1. Y3TiBi5 [P63/mcm]: DFT-r2SCAN total magnetic moment per atom 0.00 μ_B/atom
2. tetragonal SrI2 [I41/amd]: r2SCAN+rVV10 density 3.97 g cm⁻³, energy above the lowest-energy combination of other phases 58 meV/atom, E_coh per atom 3.50 eV/atom; vs experiment: SrI2 (Pbca): density = 4.437 g/cm³, cohesive energy = 3.23 eV per atom (heats of formation)
3. hexagonal ThAuSi [P-6m2]: DFT-r2SCAN V/N 22.3 Å³/atom; vs experiment: volume = 21.81 Å³/atom (diffraction)
4. CsRbSe [F-43m]: DFT-PBE density 3.42 g cm⁻³, energy above the lowest-energy combination of other phases 9 meV/atom, E_coh per atom 2.43 eV/atom
5. orthorhombic Sr3Sn2O7 [Cmcm]: DFT-HSE06 theoretical lowest direct bandgap 4.26 eV, theoretical band-gap energy (incl. SOC) 4.15 eV, density 6.00 g cm⁻³, energy above the lowest-energy combination of other phases 2 meV/atom
6. cubic NaLi2As [Fm-3m]: DFT-PBEsol fraction of the positive thermal expansion canceled by negative-Grüneisen modes at 300 K (PBEsol) 0.0 %
7. orthorhombic K2TiS3 [Cmcm]: DFT-HSE06 theoretical Eg 2.10 eV
8. betaII-Li2CoSiO4, double counting: following, kelvin: 600: PBEsol+DMFT at 600 K, paramagnetic DMFT band gap in the paramagnetic phase 5.5 eV, largest screened local moment along one axis from paramagnetic DMFT 2.9 μ_B, maximum instantaneous local moment along a single axis (DMFT) 2.89 μ_B